DFT results

Compound & Symmetry & Case & Method & Remark & Result & observed \\
\hline
Nb4SiC2 & Cmcm, orthorhombic & neutral Nb-site vacancy (16-fold site), 42-atom cell & GGA-PBEsol & - & density of states within about 0.4 eV of the Fermi level 0.396 states/eV per atom & - \\
(11-20)-oriented Zn2Cd3S2Se3 surface & R3m, rhombohedral & 6.1 Å film & r²SCAN & - & electron affinity 3.85 eV & - \\
Al6OsReU4 & P-3m1, trigonal & - & r²SCAN & doubtful: the cells may differ in a second way, such as a distortion that only some of them made, so their differences needn't come from the stated change & net moment 0.85 μB per atom & - \\
(110)-oriented MoTi2Mg surface & P4/mmm, tetragonal & 11.4 Å film & WC & - & work function 3.80 eV & - \\
Zn4AgLa2Ge3 & P-4m2, tetragonal & neutral Zn-site vacancy (site 3 of 3), 30-atom cell & r²SCAN & - & mean outward shift of the defect site's first shell of neighbours -0.184 Å; largest shift of a host atom 0.351 Å & - \\
Zn4Cd2S3Se3 & Pm, monoclinic & Sb substitutional on Se (site 2 of 3), 1 in 6 & DFT-LDA & doubtful: it includes the strain energy of another functional's geometry & substitution energy 2.19 eV & - \\
Pt2Ta5Ti & P-4m2, tetragonal & neutral H interstitial defect, 32-atom cell, from the pure elements & rMS-RPBEl & doubtful: it includes the strain energy of another functional's geometry & defect formation energy 0.46 eV & - \\
Fe2Pt2Ni7 & C2/m & - & MACE-MPA-0 (machine-learned potential) & - & energy of formation -0.08 eV per atom & - \\
CdAuKSe2 & P-1, triclinic & Sr substitutional on K, 1 in 6 & GGA-PBEsol & - & substitution energy -0.39 eV & - \\
wolframite-type ScNbO4 & P2/c & Fe substituting for Nb, 1 in 4 & HSE & - & calculated widest gap near the Fermi level 2.738 eV; calculated gap between filled and empty levels 2.738 eV; net spin moment of the cell 3 μB; largest spin moment on one atom 2.559 μB & ScNbO4 (P2/c): optical gap 4.8 eV (from a fit with excitons, not a Tauc plot, at room temperature, by diffuse reflectance, on a powder) \\
Ag3SbF12 & P-1 & O substituting for F (site 2 of 6), 1 in 24 & r²SCAN & doubtful & substitution energy 2.47 eV & - \\
(11-20)-oriented PuSrO4 surface & R-3m, rhombohedral & 3.9 Å film & HSE & - & electron affinity 3.03 eV & - \\
Al2Ti8CN5 & P-3m1, trigonal & Ga substitutional on Al, 16.7% Ga & r²SCAN & - & lattice constant a 2.992 Å; lattice constant c 23.38 Å; mean distance from the doped site to its 12 nearest neighbours 2.897 Å; change in volume per atom -0.152 % & - \\
Ba5Sb4 & P21/c & K substituting for Ba (site 1 of 3), 1 in 20 & optB88-vdW & - & calculated widest gap near the Fermi level 0.283 eV; calculated gap between filled and empty levels 0.000 eV & - \\
CuTa2O6 & P-1 & (001) surface, 17.8 Å film & r2SCAN+D3(BJ)-ATM & not the ground state & net moment 0.11 μB per atom & - \\
WNbGeSi3 & P4mm, tetragonal & neutral W-site vacancy, 24-atom cell & r²SCAN & - & density of states within about 0.4 eV of the Fermi level 0.296 states/eV per atom & - \\